Simulation summary

compound & symmetry & functional & result & experiment \\
\hline
PbFeGe3O7(OH)2·H2O & P21/m & r2SCAN+U & theoretical E_g^dir 2.69 eV & - \\
GaNbO3 & C2/m & hybrid DFT (HSE06) & theoretical E_g^dir 2.82 eV; theoretical electronic band gap E_g with SOC included 2.57 eV; calculated density 4.01 g/cm³; E_hull (compound itself excluded from the hull) 157 meV/atom & - \\
SrPbLa8Si6O26 & P3 & hybrid DFT (HSE06) & theoretical E_g^dir 6.18 eV; theoretical electronic band gap E_g with SOC included 5.40 eV & - \\
Ba3SnO5 & P4/ncc & hybrid DFT (HSE06) & theoretical E_g^dir 3.39 eV; calculated density 5.66 g/cm³ & - \\
Cs3As2Cl9 & Pnma & hybrid DFT (HSE06) & theoretical E_g^dir 3.32 eV & - \\
Y5ScN6 & C2/m & hybrid DFT (HSE06) & theoretical E_g^dir 1.56 eV; theoretical electronic band gap E_g with SOC included 1.03 eV; calculated density 5.66 g/cm³; E_hull (compound itself excluded from the hull) 35 meV/atom & - \\
Sr2AuSb & Fm-3m & r2SCANh & theoretical E_g^dir 1.33 eV; theoretical electronic band gap E_g with SOC included 1.01 eV; calculated density 6.69 g/cm³; E_hull (compound itself excluded from the hull) 20 meV/atom & - \\
BiOI & P4/nmm & hybrid DFT (HSE06) & theoretical E_g^dir 2.73 eV; calculated density 7.30 g/cm³; E_hull (compound itself excluded from the hull) -17 meV/atom & smallest direct gap = 1.94 eV (298 K, optical absorption), density = 7.922 g/cm³ (tetragonal, 298 K) \\
AlPO4 & P21 & hybrid DFT (HSE06) & theoretical E_g^dir 7.54 eV & - \\
VO2(B) & C2/m & r2SCANh & theoretical E_g^dir 0.86 eV; calculated density 4.08 g/cm³; E_hull (compound itself excluded from the hull) 7 meV/atom & density = 4.05 g/cm³ (VO2(B)) \\
Cs4KLiGa2F12 & R-3m & hybrid DFT (HSE06) & theoretical E_g^dir 8.85 eV & - \\
NaInGeSe4 & P21/c & r2SCAN+rVV10 & theoretical E_g^dir 2.06 eV & - \\
CaTe2O5 & P21/c & DFT (r2SCAN) & theoretical E_g^dir 3.97 eV & - \\
Cs2HfSe3 & Cmcm & hybrid DFT (HSE06) & theoretical E_g^dir 2.37 eV; theoretical electronic band gap E_g with SOC included 2.34 eV & - \\
SrMg(CO3)2 & R-3c & hybrid DFT (HSE06) & theoretical E_g^dir 7.23 eV & - \\
Ba3(BO3)As & P63/mmc & hybrid DFT (HSE06) & theoretical E_g^dir 2.46 eV & - \\
olivine-type CaMgGeO4 & - & hybrid DFT (HSE06) & theoretical E_g^dir 5.56 eV & - \\
Sr2TiO4 & Pbam & hybrid DFT (HSE06) & theoretical E_g^dir 4.33 eV; theoretical electronic band gap E_g with SOC included 4.32 eV; calculated density 4.97 g/cm³; E_hull (compound itself excluded from the hull) 149 meV/atom & Sr2TiO4 (I4/mmm): optical gap = 3.46 eV (from a Tauc plot for an indirect gap, at an unstated temperature, by diffuse reflectance, on a powder), density = 4.7 g/cm³ \\
Ca5TeS4 & I4/mmm & hybrid DFT (HSE06) & theoretical E_g^dir 2.66 eV & - \\
LaIn7Se20 & Cm & hybrid DFT (HSE06) & theoretical E_g^dir 1.51 eV; theoretical electronic band gap E_g with SOC included 1.43 eV & - \\
LaYTe3 & Pnma & hybrid DFT (HSE06) & theoretical E_g^dir 0.65 eV; calculated density 6.32 g/cm³; E_hull (compound itself excluded from the hull) 6 meV/atom & - \\
Ca2Bi2Se5 & P-3m1 & hybrid DFT (HSE06) & theoretical E_g^dir 1.62 eV; theoretical electronic band gap E_g with SOC included 0.93 eV & - \\
BaAs2O6 & C2/c & hybrid DFT (HSE06) & theoretical E_g^dir 5.13 eV; theoretical electronic band gap E_g with SOC included 5.14 eV; calculated density 4.94 g/cm³; E_hull (compound itself excluded from the hull) 12 meV/atom & - \\
Hg3SeS2 & C2 & hybrid DFT (HSE06) & theoretical E_g^dir 1.80 eV; theoretical electronic band gap E_g with SOC included 1.78 eV & - \\